Q: What does rVV10 give for ZnGeS2 [P4/nmm] (at 2 GPa)?
A: The computed band gap is 0.00 eV.

Task: estimate the revPBE result for CuPt-ordered InGaP$_{2}$ [R3m, #160].
Answer: computed band gap 0.89 eV
Experimentally, it has a band gap of 1.85 eV (CuPt-ordered, 298 K, ordered alloy, smallest gap observed).

Task: estimate the GFN1-xTB (tight binding) result for Mo1 Se4 W1 [P$\bar{6}$m2, #187] (biaxial ε$_{∥}$ = +0.8%, (0001) plane).
Answer: computed band gap 0.96 eV
Experiment gives Mo0.5W0.5Se2 (monolayer, P63/mmc) an optical gap of 1.63 eV (monolayer, 12 K, photoluminescence).

Task: estimate the DFT (LDA) result for Ge1 Si11 [Pmm2, #25] (under uniaxial strain of +1% in the [010] direction).
Answer: computed band gap 0.34 eV

Q: What does GW (G0W0@PBE) give for α-germanium(II) selenide (under uniaxial strain of +1.5% in the [001] direction)?
A: The computed band gap is 1.19 eV.
Experimentally, unstrained GeSe (Pnma) has a band gap of 1.2 eV (optical).

Q: What does PBE+D3(BJ) give for ScNbSe4 [P-6m2] (-2.4% biaxial strain in the (0001) plane)?
A: The computed band gap is 0.00 eV.

Task: estimate the DFT-PBEsol result for Ir1 O5 W1 [Amm2, #38] (biaxial ε$_{∥}$ = +0.8%, (001) plane).
Answer: computed band gap 0.00 eV

Q: What does PBE+D3(BJ) give for InBAsSb [R3m] (remark: doubtful: the gap is so narrow that the bands may be crossed or inverted)?
A: The computed band gap is 0.11 eV.

Q: What does DFT-PBEsol give for Al3 Ga1 P4 [P$\bar{4}$3m, #215] (+1.5% [001] uniaxial strain, lateral dimensions fixed)?
A: The computed band gap is 1.47 eV.

Task: estimate the DFT-PBE result for Ag1 Al1 Mn1 Ni1 [P4mm, #99].
Answer: computed band gap 0.00 eV

Task: estimate the PBEsol0 result for CuPt-ordered GaAlAs$_{2}$ [R3m, #160] (under uniaxial strain of +0.75% in the [0001] direction) (remark: doubtful: the k-mesh, or the interpolation on it, may be too coarse).
Answer: computed band gap 2.27 eV

Q: What does rev-vdW-DF2 give for HfTiO4 [C2/m] (+1.6% biaxial strain in the (001) plane)?
A: The computed band gap is 2.76 eV.
In the lab, HfTiO4 (orthorhombic, Pbcn) shows an optical gap of 3.42 eV (film, as deposited, indirect allowed transition, XPS Hf:Ti 0.48:0.52, optical absorption).

Q: What does vdW-DF2 give for Lu1 O7 Si2 Y1 [C2, #5] (biaxial ε$_{∥}$ = +1.6%, (001) plane)?
A: The computed band gap is 4.50 eV.

Q: What does PW91 give for rock salt titanium(III) nitride (under uniaxial strain of +2% in the [001] direction)?
A: The computed band gap is 0.00 eV.
As measured, unstrained TiN (rock-salt (B1), Fm-3m) has a band gap of 0 eV (a metal, no gap).

Task: estimate the SCAN result for Au3 Be4 Cd1 [R3, #146].
Answer: computed band gap 0.00 eV

Task: estimate the LDA (VWN) result for SrTiO3 [R3m].
Answer: computed band gap 1.83 eV
In experiments on SrTiO3 (perovskite), the band gap is 3.2 eV (approximate value).